Compound & Space group & System & measured & Functional & Remark & Result \\
\hline
M'-TaGdO4 & - & - & TaGdO4 (C2/c): saturation moment per atom 1.147 μB (powder, saturating magnetisation at 2 K and 9 T) & PBE+U & - & magnetization M 1.17 Bohr magnetons per atom \\
rhombohedral BiSb3Se2Te4 & R3m & - & - & HSE & - & calculated band gap E_g 0.31 eV \\
rhombohedral SnCdO3 & R32 & - & - & GGA-PBE & - & volume 13.5 Å3/atom \\
NaCl-type BaTe & - & -1.2% uniaxial strain along [001] & - & PBEsol+SOC & - & calculated minimum direct band gap 1.568 eV \\
CdSb2SnS6 & - & sheet & - & GGA-PBEsol & - & avg. NN distance r_NN 2.447 Å; z_max − z_min of the atomic positions 3.676 Å; length of lattice vector a 6.599 Å; mean Sb-site bond distance (CN = 4) 2.451 Å \\
cubic Mn & Im-3m & at 6 GPa & Mn (I-43m) at ambient pressure: volume 12.21 Å³/atom (298 K, diffraction) & GGA-PBE & - & volume 10.8 Å3/atom \\
tetragonal AuAgO & P4/mmm & at 2.5 GPa & - & r²SCAN & - & density of states N(E) averaged over approximately E_F ± 0.2 eV 0.220 states/eV per atom; mean Fermi speed 7.673 10⁵ m/s \\
face-centered cubic Tc & - & - & - & LDA (VWN) & - & density of states N(E) averaged over approximately E_F ± 0.2 eV 1.126 states/eV per atom; mean Fermi speed 6.724 10⁵ m/s \\
PtS & P42/mmc & +3% biaxial strain in the (100) plane & - & rev-vdW-DF2 & - & lowest zone-center optical phonon frequency (negative if imaginary) 99.44 cm^-1 \\
Ga3Al2BN6 & Cm & - & - & revTPSS & - & volume 10.2 Å3/atom \\
tetragonal WHfSi2 & P4/mmm & - & - & PET-OMAD-S (machine-learned potential) & - & volume 15.6 Å3/atom \\
hexagonal ordered MnSe0.5Te0.5 & P-6m2 & - & - & optB88-vdW & doubtful & density of states N(E) averaged over approximately E_F ± 0.2 eV 0.055 states/eV per atom \\
trigonal Mg2Sr2Li2O5 & P-3m1 & - & - & rigid-ion Morse (force field) & - & volume 11.7 Å3/atom \\
tetragonal ordered Hf0.5Zr0.5GeO4 & I-4 & -1.5% biaxial strain in the (001) plane & - & GGA-PBEsol & doubtful & m_h* (harmonic average over directions) 1.407 m₀ \\
SiGe & P-6m2 & - & - & GGA-PBE & - & formation energy per atom 0.03 eV/atom \\
rhombohedral ordered In0.5Ga0.5As0.5Sb0.5 & R3m & -1.5% biaxial strain in the (0001) plane & - & PET-MAD-S 1.6 (machine-learned potential) & - & strain energy per atom 4.038 meV atom⁻¹; ⟨σ_∥⟩ (tension positive) -1.511 GPa \\